At the r2SCAN+rVV10 level, CuKTe in P6₃/mmc, No. 194 shows a cell volume per atom of 28 Å^3/atom. Experiment gives it a volume of 28.57 Å³/atom (diffraction).
At the r²SCAN level, α-NaAlO2 in R-3m shows a cell volume per atom of 9 Å^3/atom.
According to r2SCAN+rVV10, C15 NbCo2 in Fd-3m has a cell volume per atom of 13 Å^3/atom. In experiments on it, the volume is 12.95 Å³/atom (diffraction).
At the r2SCAN+rVV10 level, HfSc₂MnSe₆ in R-3, No. 148 shows a cell volume per atom of 24 Å^3/atom.
According to r2SCAN+rVV10, AlV₂As₃ in P3, No. 143 has a cell volume per atom of 19 Å^3/atom.
According to r²SCAN, YTiN in C2 has a cell volume per atom of 16 Å^3/atom.
At the r²SCAN level, Ta2RhZn in P4/mmm shows a cell volume per atom of 16 Å^3/atom.
At the r2SCAN+rVV10 level, AlNbMoO7 in P21/m shows a cell volume per atom of 12 Å^3/atom.
According to r²SCAN, Fe₂Ni₂BaN₄ in P4/nbm, No. 125 has a cell volume per atom of 14 Å^3/atom.
At the r2SCAN+U level, Ru₄Cu₃O₁₂ in Im-3, No. 204 shows a cell volume per atom of 10 Å^3/atom.
According to r²SCAN, β-Ca₃N₂ has a cell volume per atom of 18 Å^3/atom.
According to r2SCAN+rVV10, InAlNbSe5 in P1 has a cell volume per atom of 25 Å^3/atom.
At the r²SCAN level, BiY₂Se in P6₃/mmc, No. 194 shows a cell volume per atom of 28 Å^3/atom.
At the r2SCAN+rVV10 level, Pt₃GeSe₅ in Pnma, No. 62 shows a cell volume per atom of 20 Å^3/atom.
According to r²SCAN, MoTi₂N₄ in Cmcm, No. 63 has a cell volume per atom of 10 Å^3/atom.
According to r2SCAN+U+rVV10, Mo₂SnO₆ in Cmmm, No. 65 has a cell volume per atom of 12 Å^3/atom.